Calculated properties

With DFT (PBEsol), we obtain for RuCu (Pm$\bar{3}$m, cubic) a density of 11.03 g/cm^3, an average nearest-neighbor distance of 2.525 angstrom, a lattice constant a of 2.916 angstrom and a minimum Ru–neighbor distance d$_{min}$ of 2.525 angstrom.
Calculations on Pb2ZrTiO6 (P4mm) (P4mm order with 33% unlike pairs) with DFT (PBE) yield a density of 7.471 g/cm^3 and an average nearest-neighbor distance of 2.060 angstrom.
Calculations on CaCuPbO$_4$ (I4mm, tetragonal) with DFT (PBEsol) yield a density of 7.372 g/cm^3, an average nearest-neighbor distance of 2.024 angstrom, a lattice constant a of 3.770 angstrom, a lattice parameter c of 11.88 angstrom and a mean bond length between the Ca site and its 9 nearest neighbours of 2.569 angstrom.
Calculations on La2TiFeO6 (P4/mmm) with DFT (PBE) yield a density of 6.540 g/cm^3, an average nearest-neighbor distance of 2.096 angstrom, a lattice constant a of 3.905 angstrom, a lattice parameter c of 7.949 angstrom and a mean bond length between the Fe site and its 6 nearest neighbours of 1.980 angstrom.
With DFT (PBEsol), we obtain for KNaGa$_2$O$_4$ (P1, triclinic) a density of 4.849 g/cm^3, an average nearest-neighbor distance of 2.122 angstrom, a lattice constant a of 6.063 angstrom, a b-axis lattice constant of 7.344 angstrom and a lattice parameter c of 7.365 angstrom.
With DFT (PBEsol), we obtain for BiAs (R3m) a density of 8.681 g/cm^3, an average nearest-neighbor distance of 2.823 angstrom, a lattice constant a of 4.181 angstrom, a lattice parameter c of 10.76 angstrom and a mean bond length between the As site and its 6 nearest neighbours of 3.019 angstrom.
Calculations on K$_2$PbSnI$_6$ (P4/mmm, tetragonal) with DFT (PBE) yield a density of 3.827 g/cm^3, an average nearest-neighbor distance of 3.398 angstrom, a lattice constant a of 6.325 angstrom, a lattice parameter c of 12.64 angstrom and a mean bond length between the K site and its 12 nearest neighbours of 4.472 angstrom.
With DFT (PBE), we obtain for Sc$_2$In$_3$BN$_6$ (Cm, monoclinic) a density of 5.317 g/cm^3, an average nearest-neighbor distance of 1.951 angstrom, a lattice constant a of 12.27 angstrom, a b-axis lattice constant of 3.515 angstrom, a lattice parameter c of 7.810 angstrom and a β (conventional cell) of 101.1 °.
Calculations on CaYScO$_4$ (I4mm, tetragonal) with DFT (PBE) yield a density of 4.142 g/cm^3, an average nearest-neighbor distance of 2.074 angstrom, a lattice constant a of 3.985 angstrom, a lattice parameter c of 12.01 angstrom and a mean bond length between the Sc site and its 6 nearest neighbours of 2.052 angstrom.
Calculations on LaNbC$_2$ (R$\bar{3}$m, rhombohedral) with DFT (PBEsol) yield a density of 7.455 g/cm^3, an average nearest-neighbor distance of 2.347 angstrom, a lattice constant a of 3.324 angstrom, a lattice parameter c of 17.87 angstrom and a mean bond length between the La site and its 6 nearest neighbours of 2.629 angstrom.
Calculations on Pb$_2$GeSi$_5$ (Cm, monoclinic) with DFT (PBEsol) yield a density of 5.339 g/cm^3, an average nearest-neighbor distance of 2.460 angstrom, a lattice constant a of 8.120 angstrom, a b-axis lattice constant of 8.259 angstrom, a lattice parameter c of 5.821 angstrom and a β (conventional cell) of 90.79 °.
Calculations on PtSi (Pmmn) with r2SCAN meta-GGA yield a density of 12.75 g/cm^3, an average nearest-neighbor distance of 2.415 angstrom, a lattice constant a of 3.418 angstrom, a b-axis lattice constant of 3.443 angstrom, a lattice parameter c of 4.941 angstrom and a mean bond length between the Pt site and its 6 nearest neighbours of 2.518 angstrom. As measured, PtSi (orthorhombic, Pnma) has a density of 12.4 g/cm³ (298 K).
With r2SCAN meta-GGA, we obtain for TiTaWSi6 (P2) a density of 7.715 g/cm^3, an average nearest-neighbor distance of 2.531 angstrom, a lattice constant a of 4.704 angstrom, a b-axis lattice constant of 6.497 angstrom, a lattice parameter c of 4.716 angstrom and a β (conventional cell) of 119.8 °.
Calculations on NaAuBr$_3$ (C2/m, monoclinic) with DFT (PBE) yield a density of 4.730 g/cm^3, an average nearest-neighbor distance of 2.586 angstrom, a lattice constant a of 12.07 angstrom, a b-axis lattice constant of 7.771 angstrom, a lattice parameter c of 7.479 angstrom and a β (conventional cell) of 113.0 °.
Calculations on MoNbSe$_4$ (P$\bar{6}$m2, hexagonal) with PBE+D3(BJ) yield a density of 6.849 g/cm^3, an average nearest-neighbor distance of 2.561 angstrom, a lattice constant a of 3.349 angstrom, a lattice parameter c of 12.60 angstrom and a mean bond length between the Nb site and its 6 nearest neighbours of 2.580 angstrom.
With DFT (PBE), we obtain for SrSn$_3$Te$_4$ (Pm$\bar{3}$m, cubic) a density of 5.771 g/cm^3, an average nearest-neighbor distance of 3.250 angstrom, a lattice constant a of 6.499 angstrom and a mean bond length between the Sr site and its 6 nearest neighbours of 3.250 angstrom.
Calculations on Cs4BiVCl12 (P-3m1) with DFT (PBE) yield a density of 3.247 g/cm^3, an average nearest-neighbor distance of 2.742 angstrom, a lattice constant a of 7.532 angstrom, a lattice parameter c of 12.67 angstrom and a mean bond length between the V site and its 6 nearest neighbours of 2.299 angstrom.
With r2SCAN meta-GGA, we obtain for Hf3TiAl2C2 (P-3m1) (P-3m1 order with 0% unlike pairs) a density of 8.647 g/cm^3, an average nearest-neighbor distance of 2.404 angstrom, a lattice constant a of 3.216 angstrom and a lattice parameter c of 28.35 angstrom.
With PBE+D3(BJ), we obtain for AlTiO3 (P3m1) a density of 3.814 g/cm^3, an average nearest-neighbor distance of 1.855 angstrom, a lattice constant a of 3.023 angstrom, a lattice parameter c of 6.757 angstrom and a mean bond length between the Ti site and its 6 nearest neighbours of 2.066 angstrom.
With DFT-LDA, we obtain for Mg2CdHg2Se5 (I-4m2) a density of 5.915 g/cm^3, an average nearest-neighbor distance of 2.583 angstrom, a lattice constant a of 4.261 angstrom, a lattice parameter c of 29.59 angstrom and a mean bond length between the Se site and its 4 nearest neighbours of 2.595 angstrom.
Calculations on rock-salt AgCl (Fm$\bar{3}$m, cubic) with DFT (PBE) yield a density of 5.404 g/cm^3, an average nearest-neighbor distance of 2.803 angstrom, a lattice constant a of 5.606 angstrom and a mean bond length between the Cl site and its 6 nearest neighbours of 2.803 angstrom. In the lab, it shows a density of 5.56 g/cm³ (face centered cubic) and a = 5.54 Å.
Calculations on CdAg (Pm$\bar{3}$m, cubic) with r2SCAN meta-GGA yield a density of 9.751 g/cm^3, an average nearest-neighbor distance of 2.899 angstrom, a lattice constant a of 3.348 angstrom and a mean bond length between the Cd site and its 8 nearest neighbours of 2.899 angstrom. Experimentally, CdAg (Pm-3m) has a = 3.332 Å (β' (B2), stable below 210 °C).
With DFT (PBE), we obtain for WAg$_3$ (I4/mmm, tetragonal) a density of 12.39 g/cm^3, an average nearest-neighbor distance of 2.843 angstrom, a lattice constant a of 4.230 angstrom, a lattice parameter c of 7.600 angstrom and a mean bond length between the Ag site and its 12 nearest neighbours of 2.892 angstrom.
Calculations on Ga$_2$NAs (P$\bar{4}$m2, tetragonal) with DFT (PBEsol) yield a density of 5.780 g/cm^3, an average nearest-neighbor distance of 2.134 angstrom, a lattice constant a of 3.597 angstrom, a lattice parameter c of 5.072 angstrom and a mean bond length between the N site and its 4 nearest neighbours of 2.057 angstrom.
With DFT-LDA, we obtain for Sr2HfLaO6 (Fm-3m) a density of 6.267 g/cm^3, an average nearest-neighbor distance of 2.245 angstrom, a lattice constant a of 8.545 angstrom and a mean bond length between the La site and its 6 nearest neighbours of 2.251 angstrom.
Calculations on Li$_4$Zn$_2$PbSn (R$\bar{3}$m, rhombohedral) with DFT (PBE) yield a density of 5.656 g/cm^3, an average nearest-neighbor distance of 2.805 angstrom, a lattice constant a of 4.649 angstrom, a lattice parameter c of 22.80 angstrom and a mean bond length between the Zn site and its 14 nearest neighbours of 3.037 angstrom.
Calculations on PbFeCO2 (P4/mmm) with DFT (PBE) yield a density of 8.462 g/cm^3, an average nearest-neighbor distance of 2.101 angstrom, a lattice constant a of 4.009 angstrom, a lattice parameter c of 3.749 angstrom and a mean bond length between the Pb site and its 12 nearest neighbours of 2.775 angstrom.
Calculations on spinel Ge$_3$N$_4$ with DFT (PBE) yield a density of 6.332 g/cm^3, an average nearest-neighbor distance of 1.945 angstrom, a lattice constant a of 8.314 angstrom and a minimum Ge–neighbor distance d$_{min}$ of 1.918 angstrom. Experimentally, Ge3N4 (Fd-3m) has a density of 6.57 g/cm³ (γ, spinel) and a = 8.213 Å (powder, X-ray diffraction).
With DFT (PBE), we obtain for Pb$_2$AlTaO$_6$ (P4/mmm, tetragonal) a density of 9.492 g/cm^3, an average nearest-neighbor distance of 2.107 angstrom, a lattice constant a of 3.986 angstrom, a lattice parameter c of 7.907 angstrom and a mean bond length between the Pb site and its 12 nearest neighbours of 2.819 angstrom.
Calculations on Na2CeTe2F (Cmmm) with DFT (PBE) yield a density of 3.990 g/cm^3, an average nearest-neighbor distance of 2.829 angstrom, a lattice constant a of 8.435 angstrom, a b-axis lattice constant of 9.693 angstrom, a lattice parameter c of 4.685 angstrom and a mean bond length between the Ce site and its 2 nearest neighbours of 2.343 angstrom.
With DFT (PBEsol), we obtain for HfZr$_3$O$_8$ (C2/c, monoclinic) a density of 7.284 g/cm^3, an average nearest-neighbor distance of 2.067 angstrom, a lattice constant a of 7.156 angstrom, a b-axis lattice constant of 20.66 angstrom, a lattice parameter c of 5.060 angstrom and a β (conventional cell) of 135.0 °.
Calculations on vacancy-ordered double perovskite Cs$_2$SnCl$_6$ (under biaxial strain of +1.5% in the (001) plane) with r2SCAN meta-GGA yield a density of 3.416 g/cm^3, an average nearest-neighbor distance of 2.732 angstrom, a minimum first-shell distance around Cl of 2.449 angstrom, a first-shell Cl bond distance (max.) of 2.458 angstrom and an out-of-plane strain normal to (001) of -1.435 %.